[HSE06@PBE] HfF2I2 (Cmmm), at a pressure of 1.5 GPa: calculated band gap = 2.6 eV
[DFT-PBE] CoNiF4 (Cmmm): maximum first-shell Ni–neighbour separation r_max = 2.047 Å
[HSE06@PBE] K2SnGeBr6 (Pm): calculated direct band gap = 3.488 eV
[GFN1-xTB (tight binding)] WSSe (P-3m1), -1.5% uniaxial strain along [11-20]: volume = 18 Å^3/atom
[PBE+D3(BJ)] InS (P63/mmc): calculated direct band gap = 0.807 eV [experiment: InS (orthorhombic, Pnnm): smallest direct gap = 2.58 eV (single crystal, 10 K, optical absorption)]
[HSE03] Mg2SnBr6, freestanding sheet, isotropic in-plane strain of +1.6%: calculated direct band gap = 3.787 eV
[rVV10] GeSSe (P3m1): elastic constant C44 = 8.51 GPa
[PBE+D3(BJ)] Al4TeSe2S (P3m1), +0.75% (0001) biaxial strain: volume = 25 Å^3/atom
[CHGNet 0.3.0 (machine-learned potential)] CsK3Cl4 (Pm-3m), -0.8% (001) biaxial strain (remark: without LO-TO splitting): highest optical phonon frequency at Γ = 158 cm⁻¹
[GFN1-xTB (tight binding)] Ga3AlAs4 (Amm2), -3% uniaxial strain along [001]: strain-induced change in total energy = 3.347 meV/atom, tension-positive uniaxial stress = -1.474 GPa
[SevenNet-0 (machine-learned potential)] MgCo6Ge6 (P6/mmm), +0.5% (10-10) biaxial strain: volume = 13 Å^3/atom [experiment: unstrained MgCo6Ge6 (P6/mmm): volume = 13.27 Å³/atom (diffraction)]
[DFT-PBEsol] CdMgTe2 (P4/mmm): theoretical density = 6.124 g/cm³, mean distance to the closest neighbouring atom = 2.982 Å, cell length a = 4.217 Å, c lattice constant = 5.976 Å, mean distance between the magnesium site and the 6 closest atoms = 2.984 Å
[DFT-r2SCAN] Ag3In3SnSb (Pm), +1.2% (010) biaxial strain: maximum first-shell Sb–neighbour separation r_max = 3.011 Å, perpendicular strain ε⊥ along the (010) normal = -1.905 %
[DFT (LDA)] tetragonal SrTiO3 (I4/mcm), -2% biaxial strain in the (001) plane (remark: without LO-TO splitting): highest optical phonon frequency at Γ = 877 cm⁻¹ [experiment: unstrained SrTiO3 (cubic perovskite, Pm-3m): highest zone-centre phonon = 546.1 cm⁻¹ (single crystal, 300 K, FTIR reflectivity)]
[LDA+U] Mg2TiSnO6 (R3), -2.4% (10-10) biaxial strain: mh* (harmonic average over directions) = 1.814 mₑ
[PBEsol+D3] MgCdGa4O8 (F-43m) (remark: doubtful: it includes the strain energy of another functional's geometry): formation energy = -2.1 eV atom⁻¹
[PET-MAD-S 1.6 (machine-learned potential)] TiWTaC3 (P3m1): volume = 11 Å^3/atom
[DFT (LDA)] GeSiCSn (R3m): mean density of states in a window of roughly ±0.2 eV centred on EF = 0.375 states/eV per atom, mean Fermi velocity ⟨vF⟩ = 8.412 10⁵ m/s
[vdW-DF] CoSBr (Pmmn): volume = 22 Å^3/atom
[HSE06@PBE] HfZrS2Se2, sheet, +1% biaxial strain in its plane: calculated direct band gap = 1.776 eV
[DFT-PBE] Si9Ge3N16 (P1), -1% biaxial strain in the (100) plane: static relative permittivity = 9
[DFT-PBE] TiSiN (I4_1md), -0.8% (001) biaxial strain: mean density of states in a window of roughly ±0.2 eV centred on EF = 0.718 states/eV per atom, spin polarisation near the Fermi level = 12.74 %, maximum site-projected spin moment = 0.264 μB, strain-induced change in total energy = 1.232 meV/atom, avg. in-plane stress (+ = tension) = -1.544 GPa
[DFT-PBEsol] LiGaVS4 (Imma), +3% biaxial strain in (100), no Poisson relaxation (remark: doubtful): strain-induced change in total energy = 14.30 meV/atom
[HSE06@PBE] InB3N3P (Pmm2) (remark: doubtful: the step to a band edge, which was taken from another method's bands, may not hold here): calculated band gap = 1.4 eV
[DFT-PBEsol] NbCrN2 (Pmm2), +1.2% uniaxial deformation along [001]: cell length a = 2.729 Å, unit-cell edge length b = 2.800 Å, c lattice constant = 4.896 Å, theoretical density = 7.676 g/cm³, mean distance to the closest neighbouring atom = 2.103 Å, minimum first-shell coordination distance d_min of N = 2.087 Å
[DFT-PBEsol] Ga3Al2P3As2 (R3m) (remark: without LO-TO splitting): highest optical phonon frequency at Γ = 445 cm⁻¹
[r²SCAN+rVV10] HfZrNb2O8 (Pmm2) (remark: doubtful): mean density of states in a window of roughly ±0.4 eV centred on EF = 0.509 states/eV per atom
[DFT-r2SCAN] VWNbO6 (Cm) (remark: doubtful: it includes the strain energy of another functional's geometry): formation energy = -2.5 eV atom⁻¹
[MACE-MPA-0+D3(BJ) (machine-learned potential)] BaPbZr2O6 (Amm2), +3% biaxial strain in the (001) plane: volume = 16 Å^3/atom
[MACE-MPA-0 (machine-learned potential)] PbGeSSe (R3m): bulk modulus = 30 GPa
[DFT (LDA)] K2Li8TaNbO10 (P1), +1.6% (010) biaxial strain: cell length a = 5.788 Å, unit-cell edge length b = 5.776 Å, c lattice constant = 8.139 Å, theoretical density = 4.077 g/cm³, mean distance to the closest neighbouring atom = 1.961 Å, minimum first-shell coordination distance d_min of Ta = 1.878 Å
[optB88-vdW] SnSi2Ge3 (Imm2), -1% uniaxial deformation along [001]: volume = 24 Å^3/atom